DFT results

Calculations on Cd$_{2}$Ag$_{2}$Sr$_{3}$P$_{4}$ (space group P$\bar{3}$m1, No. 164) with DFT (PBEsol) (remark: without LO-TO splitting) yield a highest optical phonon frequency at Γ of 257 1/cm.
With DFT (PBEsol), we obtain for MnK$_{2}$Cl$_{4}$Br$_{2}$ (space group I4/mmm, No. 139) a V/N of 26 Å³ per atom.
Calculations on CoPdO$_{2}$ delafossite (+1.5% axial strain in the [1$\bar{1}$00] direction) with hybrid DFT (HSE06) yield a V/N of 10 Å³ per atom.
With DFT (r2SCAN), we obtain for Zn$_{2}$Cd$_{2}$Se$_{3}$Te (space group R3m, No. 160) (remark: without LO-TO splitting) a highest optical phonon frequency at Γ of 224 1/cm.
Calculations on WNb$_{2}$HfO$_{10}$ (space group P4mm, No. 99) with PBEsol+U (remark: doubtful) yield a hole effective mass (harmonic mean over directions) of 0.602 mₑ.
Calculations on LiLuTe2 (space group R-3m) with DFT (PBEsol) yield a V/N of 27 Å³ per atom.
With r2SCAN+D4, we obtain for AlGa$_{4}$P$_{3}$As$_{2}$ (space group Imm2, No. 44) (remark: doubtful: it includes the strain energy of another functional's geometry) an E$_{form}$ of -0.5 eV atom⁻¹.
Calculations on Ni$_{2}$PdHfGe$_{2}$ (space group P4mm, No. 99) (+3% biaxial strain parallel to (001)) with DFT (r2SCAN) yield a c-axis resistivity–mean free path product of 12.06 10⁻¹⁶ Ω m², a strain energy of 9.367 meV/atom and an average in-plane stress (tensile positive) of 3.327 GPa.
With TPSS, we obtain for MoGeO$_{2}$ (space group C2/m, No. 12) (remark: doubtful: it includes the strain energy of another functional's geometry) an E$_{form}$ of -1.3 eV atom⁻¹.
Calculations on NaScTi2O6 (space group R3) with DFT (r2SCAN) yield a ⟨ε$_{∞}$⟩ of 5.134, a mean long-wavelength refractive index of 2.266 and a birefringence (n$_{e}$ − n$_{o}$) of -0.140.
Calculations on SnMn$_{3}$As (space group P$\bar{4}$m2, No. 115) with MACE-MPA-0 (machine-learned potential) (remark: doubtful: it relaxed to a cell whose proportions differ from the given one's by over 8%) yield a V/N of 20 Å³ per atom.
With DFT (r2SCAN), we obtain for iridarsenite (IrAs2) (space group P21/c) a bulk elastic modulus of 169 GPa.
Calculations on Mg2Rh4AlSi (space group P4/mmm) with MACE-MPA-0 (machine-learned potential) yield an elastic constant C$_{44}$ of 88.34 GPa, a Hill-averaged Poisson ratio of 0.281, an isotropic aggregate V$_{P}$ of 6.108 km s⁻¹, a shear sound speed (polycrystalline) of 3.369 km s⁻¹ and a Debye characteristic temperature from elastic data of 464.8 K.
Calculations on RuTa$_{3}$ (space group Pm$\bar{3}$n, No. 223) (cell parameters taken from Mo$_{3}$Ru) with hybrid DFT (HSE06) yield a calculated energy band gap of 0.0 eV.
With hybrid DFT (HSE06), we obtain for Ni$_{2}$SrSi (space group R$\bar{3}$m, No. 166) a bulk elastic modulus of 84 GPa.
With DFT (r2SCAN), we obtain for rock-salt PbTe (space group Fm-3m) (+1.2% uniaxial strain along [111]) (remark: without LO-TO splitting) a highest optical phonon frequency at Γ of 21 1/cm. As measured, unstrained PbTe (rocksalt, Fm-3m) has a highest zone-centre phonon of 25.81 cm⁻¹ (single crystal, 100 K, inelastic neutron scattering).
With HISS, we obtain for MgNaAs (space group P$\bar{6}$m2, No. 187) a calculated E$_{g}$^dir of 1.516 eV.
Calculations on Pt$_{3}$HfS$_{8}$ (space group P$\bar{3}$m1, No. 164) (+1.5% biaxial strain parallel to (0001)) with HSE06+D3(BJ) yield a V/N of 18 Å³ per atom.
With PET-OMat-S (machine-learned potential), we obtain for MnCa$_{2}$O$_{3}$ (space group Immm, No. 71) a min. optical phonon freq. at Γ (imag. as negative) of 103.9 1/cm.
With MACE-MPA-0 (machine-learned potential), we obtain for VCrIr3Mn3 (space group P-6m2) a bulk elastic modulus of 186 GPa.
Calculations on LiRbTeBr$_{6}$ (space group P312, No. 149) with PET-MAD-S 1.6 (machine-learned potential) yield an E$_{form}$ of -1.2 eV atom⁻¹.
Calculations on BaSrPtGa (space group R3m) (at 2 GPa) with DFT (r2SCAN) yield a N(E) within ~0.2 eV of E$_{F}$ of 0.975 states/eV per atom and an average v$_{F}$ of 3.084 10⁵ m/s.
Calculations on GaAs (space group P6$_{3}$/mmc, No. 194) with DFT (r2SCAN) yield an elastic constant C$_{33}$ of 121.3 GPa, an elastic constant C$_{44}$ of 35.07 GPa, a Hill-averaged Poisson ratio of 0.350, an isotropic aggregate V$_{P}$ of 4.274 km s⁻¹, a shear sound speed (polycrystalline) of 2.051 km s⁻¹ and a Debye characteristic temperature from elastic data of 256.7 K. When GaAs (F-43m) is measured, the Poisson's ratio is 0.24, the longitudinal speed of sound is 5.24 km/s and the transverse speed of sound is 3.35 km/s (single crystal, 300 K, piezoelectrically active shear mode). When GaAs (cubic, F-43m) is measured, the Debye temperature is 344 K.
Calculations on AgPtEuGe$_{2}$ (space group I$\bar{4}$m2, No. 119) with hybrid DFT (HSE06) (remark: not the ground state) yield a shear sound speed (polycrystalline) of 1.953 km s⁻¹ and a Debye characteristic temperature from elastic data of 238.7 K.
Calculations on Zn$_{3}$Hg$_{2}$CdS$_{6}$ (space group Pmm2, No. 25) with PBEsol+D3(BJ) yield a hole effective mass (harmonic mean over directions) of 0.220 mₑ.
Calculations on Sn$_{2}$ZnMgO$_{6}$ (space group Imm2, No. 44) with hybrid DFT (HSE06) yield an avg. distance from Mg to its 5 NNs of 2.057 Å.
Calculations on CdCuCsS$_{2}$ (space group Cmme, No. 67) with hybrid DFT (HSE06) yield a cell length a of 6.669 Å, a cell length b of 14.36 Å, a lattice parameter c of 5.867 Å, a ρ of 4.410 g cm⁻³, an average distance from each atom to its closest neighbor of 2.529 Å and an avg. distance from Cs to its 18 NNs of 4.045 Å.
With DFT (LDA), we obtain for CuAgPS$_{4}$ (space group I$\bar{4}$, No. 82) (-1.5% biaxial strain parallel to (001)) a V/N of 20 Å³ per atom.
With EAM (force field), we obtain for Pd$_{8}$CuCo (space group Cmmm, No. 65) a bulk elastic modulus of 185 GPa.
Calculations on HfRb$_{2}$Cl$_{4}$Br$_{2}$ (space group I4/mmm, No. 139) with hybrid DFT (HSE06) yield a cell length a of 7.439 Å, a lattice parameter c of 10.66 Å, a ρ of 3.664 g cm⁻³, an average distance from each atom to its closest neighbor of 2.770 Å and an avg. distance from Rb to its 12 NNs of 3.740 Å.
With DFT (r2SCAN), we obtain for NbTaK$_{2}$O$_{6}$ (space group Imm2, No. 44) (+2% biaxial strain parallel to (010)) a cell length a of 5.789 Å, a cell length b of 7.881 Å, a lattice parameter c of 5.802 Å, a ρ of 5.621 g cm⁻³, an average distance from each atom to its closest neighbor of 2.075 Å and a min. O–1NN distance of 1.880 Å.
With hybrid DFT (HSE06), we obtain for ZnAg$_{2}$GeTe$_{4}$ (space group I$\bar{4}$, No. 82) an E$_{form}$ of -0.3 eV atom⁻¹.